Simulation summary

1. TaSSe (space group P2/m): PBE+D3(BJ) volume 20 Å³/atom
2. Rb2TeO3 (space group C2/m), -1% biaxial strain in the (010) plane: PBEsol volume 23 Å³/atom; vs expt.: unstrained Rb2TeO3 (C2/m): volume 22.73 Å³/atom (diffraction)
3. TaMoS2Se2 (space group P3m1), (0001) in-plane biaxial strain of -1.5%: PBE+D3(BJ) volume 19 Å³/atom
4. Nb6AlSb (space group Pm-3): LDA volume 17 Å³/atom
5. B3P2As (space group I-4m2), uniaxial [100] strain of +0.5%: PBEsol volume 12 Å³/atom
6. α-Li2O, (111) in-plane biaxial strain of -0.8%: PBE volume 8 Å³/atom; vs expt.: unstrained Li2O (Fm-3m): volume 8.22 Å³/atom (diffraction)
7. Sr2VSnS6 (space group P-3m1), at 4.5 gigapascals: PBEsol volume 20 Å³/atom
8. trirutile Li2CrF6 (space group P42/mnm): PBE+U volume 11 Å³/atom; vs expt.: Li2CrF6 (P21/c): volume 10.38 Å³/atom (diffraction)
9. GeSiC (space group P3m1): PBEsol volume 16 Å³/atom
10. CdHgSe2 (space group P-4m2): MACE-MPA-0 (machine-learned potential) volume 31 Å³/atom
11. PdS2 (space group P6_3/mmc): PBE+D3(BJ) volume 20 Å³/atom; vs expt.: PdS2 (Pbca): volume 18.99 Å³/atom (diffraction)
12. B2 FeCo (space group Pm-3m): r2SCAN volume 11 Å³/atom; vs expt.: volume 11.66 Å³/atom (diffraction)
13. SrTiO3 (space group Amm2): PBE volume 12 Å³/atom; vs expt.: SrTiO3 (Pm-3m): volume 11.91 Å³/atom (diffraction)
14. Ti (space group Fm-3m): PBE volume 17 Å³/atom; vs expt.: Ti (P63/mmc): volume 17.66 Å³/atom (diffraction)
15. Pb2GeSi5 (space group Cmm2): LAK volume 26 Å³/atom
16. HfWC (space group P3m1): WC volume 14 Å³/atom